- rhombohedral LiSnSb<sub>2</sub> [R-3m]: DFT (r2SCAN) mean atomic volume 27 Å³ per atom
- monoclinic TaOCl<sub>2</sub> [C2/m]: DFT (r2SCAN) mean atomic volume 21 Å³ per atom
- trigonal Pt<sub>2</sub>ZnGe<sub>2</sub> [P-3m1]: DFT (r2SCAN) mean atomic volume 17 Å³ per atom
- Cs2CdZrSe4 [Fddd]: DFT (r2SCAN) mean atomic volume 54 Å³ per atom
- monoclinic RbBaInI<sub>4</sub> [Cc]: r2SCAN+rVV10 mean atomic volume 42 Å³ per atom
- rhombohedral CaY<sub>2</sub>Ge [R-3m]: DFT (r2SCAN) mean atomic volume 35 Å³ per atom
- MgZn3Ti2O8 [C2/c]: DFT (r2SCAN) mean atomic volume 11 Å³ per atom
- tetragonal BaPdH<sub>2</sub> [P4/mbm]: DFT (PBEsol) mean atomic volume 15 Å³ per atom
- rhombohedral Li<sub>3</sub>CuSn [R3m]: r2SCAN+rVV10 mean atomic volume 16 Å³ per atom
- tetragonal AuGaTe<sub>2</sub> [I-42d]: r2SCAN+rVV10 mean atomic volume 30 Å³ per atom
- orthorhombic ordered BiBr<sub>0.5</sub>Cl<sub>3.5</sub> [Imm2]: r2SCAN+rVV10 mean atomic volume 28 Å³ per atom
- tetragonal AgTmS<sub>2</sub> [I4<sub>1</sub>md]: r2SCAN+rVV10 mean atomic volume 21 Å³ per atom
- orthorhombic TlReO<sub>4</sub> [Cmc2<sub>1</sub>], no spin: DFT (r2SCAN) mean atomic volume 19 Å³ per atom; vs experimental value: TlReO4 (P21/c): volume = 18.22 Å³/atom (diffraction)
- tetragonal LuPd<sub>2</sub>Pt [P4/mmm]: DFT (r2SCAN) mean atomic volume 17 Å³ per atom
- orthorhombic Cu<sub>2</sub>CdGeS<sub>4</sub>: DFT (r2SCAN) mean atomic volume 20 Å³ per atom; vs experimental value: volume = 19.85 Å³/atom (diffraction)
- monoclinic Bi<sub>2</sub>ZnTe<sub>4</sub> [C2]: r2SCAN+D4 mean atomic volume 34 Å³ per atom
- monoclinic RbLiSnO<sub>2</sub> [C2/m]: rev-vdW-DF2 mean atomic volume 19 Å³ per atom
- Ni3CdSnS2 [R-3m]: DFT (PBEsol) mean atomic volume 16 Å³ per atom
- cubic PaB<sub>6</sub> [Pm-3m]: DFT (r2SCAN) mean atomic volume 10 Å³ per atom
- half-Heusler LiAuSb: DFT (PBEsol) mean atomic volume 21 Å³ per atom
- tetragonal K<sub>2</sub>LiTlF<sub>6</sub> [I4/m]: DFT (r2SCAN) mean atomic volume 14 Å³ per atom
- Na2AlBS4 [I-4]: r2SCAN+rVV10 mean atomic volume 19 Å³ per atom
- cubic BaPtP [P2<sub>1</sub>3]: DFT (r2SCAN) mean atomic volume 24 Å³ per atom
- tetragonal SrBe<sub>2</sub>Ge<sub>2</sub> [P4/nmm]: DFT (r2SCAN) mean atomic volume 17 Å³ per atom
- cubic KSrCeSbO<sub>6</sub> [F-43m]: r2SCAN+rVV10 mean atomic volume 15 Å³ per atom
- SnPo [R-3m]: r2SCAN+rVV10 mean atomic volume 35 Å³ per atom
- phenakite-type BeP<sub>2</sub>N<sub>4</sub>: optB86b-vdW mean atomic volume 9 Å³ per atom
- monoclinic Li<sub>3</sub>TlCl<sub>6</sub> [C2/m]: r2SCAN+rVV10 mean atomic volume 21 Å³ per atom
- Pa2V3Os [R-3m]: DFT (r2SCAN) mean atomic volume 17 Å³ per atom
- cubic K<sub>3</sub>TlF<sub>4</sub> [Pm-3m]: DFT (r2SCAN) mean atomic volume 20 Å³ per atom
- YBi2O3 [P-3m1]: r2SCAN+rVV10 mean atomic volume 19 Å³ per atom
- rhombohedral Ca<sub>3</sub>LaBi<sub>3</sub> [R3c]: r2SCAN+rVV10 mean atomic volume 33 Å³ per atom